DFT results

Q: What does DFT (PBE) give for FeB-type TiSi (at 6 GPa)?
A: The mean atomic volume is 14.3 Å³/atom.

Experiment gives unstrained TiSi2 (Fddd) a plasma energy of 4.2 eV (Drude fit to optical constants) and a plasma energy of 4.2 eV (optical).
Task: estimate the DFT (PBEsol) result for tetragonal TiSi2 (I4/mmm, No. 139) (using the TiAl2 cell parameters).
Answer: DOS within ~0.2 eV of EF 1.086 states/eV per atom, average Fermi velocity 3.327 10⁵ m/s, unscreened plasma energy averaged over polarisation directions 5.212 eV, bare in-plane plasma frequency ωp,ab 5.315 eV, c-axis unscreened plasma energy 5.001 eV and ρ0λ averaged over transport directions 7.824 10⁻¹⁶ Ω m²

Task: estimate the WC result for a sheet of Al4TeSeS2 (remark: doubtful).
Answer: CBM depth below vacuum 3.80 eV

Q: What does PET-MAD-S 1.6+D3(BJ) (machine-learned potential) give for a 2D slab of Sb4S3SeTe2 (uniaxial ΔL/L0 = +1.2% along the in-plane direction orthogonal to a shortest lattice vector)?
A: The elastic strain energy is 0.300 meV per atom and the 2D uniaxial stress σ (positive in tension) is 0.272 N/m.